Computed values

crystal  space group  functional  result  experimental value
rhombohedral Sb4S3  No. 166  r2SCAN+rVV10  volume 26.4 Å³ per atom  -
MnFe2CoBe8  P-4m2  r2SCAN meta-GGA  net magnetic moment μ 0.71 μB per atom  -
rhombohedral platinum diselenide  No. 166  r2SCAN+rVV10  formation enthalpy -0.43 eV per atom  -
tetragonal AlHfMg  No. 123  r2SCAN meta-GGA  volume 19.8 Å³ per atom  -
hexagonal ThPH(11-24) surface  No. 194  DFT-LDA  surface energy σ 1.60 J m-2  -
hexagonal Al3VZr2  No. 194  r2SCAN meta-GGA  highest magnetic moment on any atom 2.17 μ_B; saturation magnetization 0.22 T; absolute spin polarisation at the Fermi level 54 %; energy change from FM to the most stable non-FM ordering 185.2 meV per magnetic atom  -
rhombohedral AgCsF6  No. 148  HSE06 hybrid DFT  formation enthalpy -1.29 eV per atom  -
triclinic Fe2(SO4)2(OH)2·7H2O  No. 1  r2SCAN+U+rVV10  volume 8.8 Å³ per atom  Fe2H16S2O17 (P-1): volume = 9.30 Å³/atom (diffraction)
CSb7  P-3m1  r2SCAN+rVV10  density 6.34 g cm⁻³; formation energy with respect to competing phases 9 meV per atom; cohesion energy 3.40 eV per atom; total density of states (TDOS) at EF 0.06 per eV per atom  -
rhombohedral Co3MnHfSc(0001) surface  No. 160  r2SCAN+rVV10  surface energy σ 2.51 J m-2  -
FeScGeSe5  P-1  r2SCAN+rVV10  density 4.51 g cm⁻³; formation energy with respect to competing phases 56 meV per atom; cohesion energy 4.13 eV per atom  -
Al3O4  P-3m1  r2SCAN meta-GGA  calculated band gap 0.00 eV  -
hexagonal Ni3Co3FeB3(0001) surface  No. 186  r2SCAN meta-GGA  surface energy σ 2.50 J m-2  -
tetragonal gallium orthophosphate  No. 80  r2SCAN meta-GGA  formation enthalpy -2.08 eV per atom  GaPO4 (trigonal, P3121): formation enthalpy = -1413 kJ/mol
tetragonal Mn4NaN4(110) surface  No. 87  r2SCAN meta-GGA  surface energy σ 0.96 J m-2  -
monoclinic Ag5S3  No. 5  r2SCAN+rVV10  volume 19.8 Å³ per atom  -